DFT results

Ca1 In2 O6 Ti1 (R3) by r²SCAN => volume 12.0 Å³/atom
Ir1 Nb1 O7 Ta1 (Cm) by r²SCAN+rVV10 => volume 13.5 Å³/atom
Cr1 Ga6 Ti11 (P6̄2m) by r²SCAN => highest vibration at Γ, without the longitudinal shift 299 cm⁻¹
Ca2 Pb1 Te3 (Immm), light: 638, lifetime: 1, gap: G0W0, bands: semilocal by G0W0 from r²SCAN, with r²SCAN's spin-orbit correction => computed band gap in the cell 2.07 eV
Au1 Mg1 S4 Sc1 Si1 (P1) by r²SCAN+rVV10 => net magnetic moment 0.00 μB/atom
Cu3 P1 (P6₃cm), nonmagnetic calculation by r²SCAN+rVV10 => volume 12.1 Å³/atom; vs observed: Cu3 P1 (P63cm): volume 12.61 Å³/atom (diffraction)
Ba1 Co1 In1 O4 (P1) by r²SCAN+U => formation energy -1.98 eV/atom
Ca1 Cl1 O3 Sc1 Sr1 (P4/nmm) by HSE => computed band gap 5.62 eV
AuSn5Ge (P3m1) by r²SCAN => density 6.65 g/cm³, energy above competing phases 73 meV/atom, cohesive energy 3.34 eV/atom, states at Fermi level 0.20 per eV per atom
gamma-InSe (R3m), gap: G0W0, wavelength: 589, thickness: 500 by G0W0 from r²SCAN => computed band gap by G0W0 to which the spectrum is moved 1.44 eV; vs observed: band gap 1.32 eV (rhombohedral, indirect)
Ga1 Ni1 S4 Sb1 (P1̄) by a learned potential, on a structure that the potential relaxed and DFT didn't => volume by a learned potential, on a structure that it relaxed and DFT didn't 21.91 Å³ per atom, formation energy by a learned potential, on a structure that it relaxed and DFT didn't -0.435 eV per atom, energy above rivals by a learned potential, on a structure that it relaxed and DFT didn't 133 meV per atom
NbMoO2 (R-3m) by r²SCAN => net magnetic moment 0.00 μB/atom
B2 Mn4 W1 (Cmmm) by r²SCAN => density 9.46 g/cm³, energy above competing phases 134 meV/atom, cohesive energy 4.91 eV/atom, states at Fermi level 0.44 per eV per atom
Cr1 S2 Se6 Ti3 (Cm) by r²SCAN+rVV10 => computed band gap 0.00 eV
Fe5 S8 (P4₃32) by r²SCAN+rVV10 => net magnetic moment 0.35 μB/atom
(221)-oriented α-PbO2-type ZnF₂ surface by r²SCAN+rVV10 => surface energy 0.81 J/m2
CuCo3O4 (R-3m) by r²SCAN+U => volume 11.0 Å³/atom
(001)-oriented B3 Co1 Ta3 surface (Cmcm) by r²SCAN => surface energy 3.57 J/m2
F2 I1 Na15 O18 Sn4 (P2), start: HSE06 by GW (G0W0 from HSE06) => computed band gap 3.54 eV
F5 Ir1 Ti1 (Cm) by r²SCAN+U (remark: the magnetic order is undecided) => largest atomic moment 0.84 μB, magnetisation 0.09 T
Al1 B1 O3 (Pbcn) by diffusion Monte Carlo on cohesion (with LDA's fixed nodes, against r²SCAN) => correction by diffusion Monte Carlo to the cohesive energy 0.00 eV per atom
Ir2 O7 Sn1 (P2₁/c) by r²SCAN+rVV10 => largest atomic moment 0.29 μB, magnetisation 0.00 T, size of the spin polarisation at Fermi level 0.00 %, lead of parallel spins over the best other order -20 meV per magnetic atom
(112̄0)-oriented NiAs-type CrSe surface by r²SCAN+rVV10 => surface energy 0.82 J/m2
La3RhSe2 (P-3m1) by r²SCAN => density 6.61 g/cm³, energy above competing phases 28 meV/atom, states at Fermi level 0.39 per eV per atom
B2 Fe3 Li1 Ni2 O10 (Pbam) by r²SCAN+U => shear modulus 74 GPa, Young's modulus 192 GPa
Ba2 Gd1 N1 O5 Ru1 (I4mm) by r²SCAN (remark: the magnetic order is undecided) => largest atomic moment 6.77 μB, magnetisation 0.00 T, lead of parallel spins over the best other order -1 meV per magnetic atom
Ba2 Bi2 O1 Se4 (P2₁/m) by r²SCAN => formation energy -1.50 eV/atom
Ta2NiH3 (Cc) by r²SCAN => bulk modulus 225 GPa
Al3 Mn1 N4 (Cm) by r²SCAN => energy above competing phases 120 meV/atom, states at Fermi level 0.17 per eV per atom
ZrBe2C2 (P-3m1), (01-11) surface by r²SCAN+rVV10 => surface energy 1.69 J/m2
Co2 N3 Sr2 (Pmmm) by r²SCAN (remark: the magnetic order is undecided) => net magnetic moment 0.00 μB/atom
Ba11 Ir3 O22 (C222₁) by r²SCAN => largest atomic moment 1.13 μB, magnetisation 0.00 T, lead of parallel spins over the best other order -22 meV per magnetic atom